Calculated properties

γ-GaSe (space group R3m), neutral Li interstitial, 28-atom cell / r2SCAN+D4 / calculated largest eigenvalue gap in the neighborhood of the Fermi level 1.266 eV / calculated occupied-unoccupied gap 0.000 eV [observed: undoped GaSe (R3m): band gap 2.1 eV (Photoluminescence)]
rhombohedral cadmium zinc tin oxide CdZnSn2O6 (space group R3), neutral Zn-on-Cd antisite, vs. pure elements, 40 atoms/cell / PBE / defect formation enthalpy ΔHf -0.30 eV
tetragonal ordered Zr0.5Ti0.5O2 (space group I-4m2), (100) slab, d_slab = 5.8 Å / HSE03 / calculated Eg 3.91 eV [observed: bulk Zr0.5Ti0.5O2 (alloy, Pbcn): band gap 3.65 eV (diffuse reflectance at room temperature)]
monoclinic Ti-Nb-Al compound TiNb2Al9 (space group C2/m), (100) slab, d_slab = 6.8 Å / LDA / calculated Eg 0.00 eV
trigonal magnesium cadmium oxide MgCd2O3 (space group P-3m1), neutral Cd vacancy, vs. pure elements, 24 atoms/cell / LDA (remark: doubtful: it includes the strain energy of another functional's geometry) / defect formation enthalpy ΔHf 4.53 eV
cubic strontium palladium oxide SrPd3O4 (space group Pm-3n), O-site P, 1 of 16 replaced / r²SCAN / unit cell dimension a 5.919 angstrom / average nearest-neighbor distance at the 3-coordinate dopant site 2.159 angstrom / change in average atomic volume 3.434 %
CaGa2C2 (space group P2/m) / PBEsol / calculated Eg 0.00 eV
elemental iron, slab cut parallel to the (110) plane, roughly 8 angstroms thick / PBE / density of states within about 0.2 eV of the Fermi energy 1.145 states/eV per atom / electron spin polarization in an energy window around EF -4.03 % / maximum site-projected spin moment 2.577 Bohr magnetons
tetragonal BaTeS2 (space group P-42_1m), (100) slab, d_slab = 14.4 Å / r²SCAN / mean nearest-neighbor separation 2.628 angstrom / slab thickness between the outermost nuclei 13.72 angstrom / separation of the closest pair of atoms 2.400 angstrom
alpha-cadmium indium selenide, neutral In-on-Cd antisite, vs. pure elements, 28 atoms/cell / r²SCAN (remark: doubtful: it includes the strain energy of another functional's geometry) / defect formation enthalpy ΔHf 1.01 eV
hexagonal tantalum niobium nitride Ta2NbN3 (space group P-6) / rev-vdW-DF2 / ΔHf -1.40 eV per atom
tetragonal ordered PbS0.5Se0.5 (space group P4mm), (110) slab, d_slab = 12.3 Å / PBE / surface energy per unit area 0.15 J m⁻²
CuIn4 (space group Ccce), (110) surface, 10.9 Å film / r²SCAN / density of states within about 0.2 eV of the Fermi energy 0.363 states/eV per atom
trigonal GaBPAs (space group P3m1), neutral As-on-B antisite, 36-atom simulation cell / r²SCAN / density of states within about 0.4 eV of the Fermi energy 0.070 states/eV per atom
orthorhombic platinum nickel silicide PtNiSi2 (space group Pmc2_1), (010) slab, d_slab = 17.3 Å / PBEsol / surface energy per unit area 2.33 J m⁻²
cubic lithium strontium indium phosphide LiSrIn3P4 (space group P-43m), In-site Cd, doped with 8.33% cadmium / PBEsol / unit cell dimension a 6.150 angstrom / average nearest-neighbor distance at the 4-coordinate dopant site 2.627 angstrom / change in average atomic volume 0.038 %
hexagonal VPBr (space group P6_3mc), 2D slab, 3L / PBE+D3(BJ) / mean nearest-neighbor separation 2.422 angstrom / thickness d from the bottommost to the topmost atom 14.91 angstrom / average interlayer spacing 5.885 angstrom
Cs2O (space group R-3m), (11-20) surface, 10.7 Å film / LDA / surface energy per unit area 0.43 J m⁻²
HfTi2N3 (space group I4/mmm) / LDA / density of states within about 0.4 eV of the Fermi energy 0.387 states/eV per atom
trigonal Zn3SeTe2 (space group P3m1) / r²SCAN / calculated Eg 1.09 eV
cubic Zn4SO3 (space group P-43m), neutral Zn vacancy, 32-atom simulation cell / PBE / average nearest-neighbor outward relaxation at the defect site 0.124 angstrom / maximum atomic displacement in the host lattice 0.415 angstrom
MgBrI, I-site Te in a sheet, 1 of 12 replaced / revPBE+D3(BJ) (remark: doubtful) / workfunction 5.36 eV
cubic rubidium molybdenum sulfide Rb4MoS4 (space group P-43m) / PET-OMat-S (machine-learned potential) / bulk modulus B0 13 GPa
cubic tungstia / PBEsol0 / calculated Eg 2.30 eV [observed: WO3 (P21/c): band gap 2.7 eV]